Calculated properties

Calculations on HfInBiSe (space group P-3m1) with r²SCAN+rVV10 yield a volume of 27.7 Å³/atom.

Calculations on NZr (space group P6<sub>3</sub>/mmc, hexagonal) (treated as non-magnetic) with r2SCAN yield a volume of 12.1 Å³/atom. When NZr (Fm-3m) is measured, the volume is 11.99 Å³/atom (diffraction).

With r²SCAN+rVV10, we obtain for AgBi<sub>2</sub>GaO<sub>5</sub> (space group P-1, triclinic) a volume of 14.9 Å³/atom.

With r2SCAN, we obtain for MoPdAg2 (space group P21/m) a volume of 16.3 Å³/atom.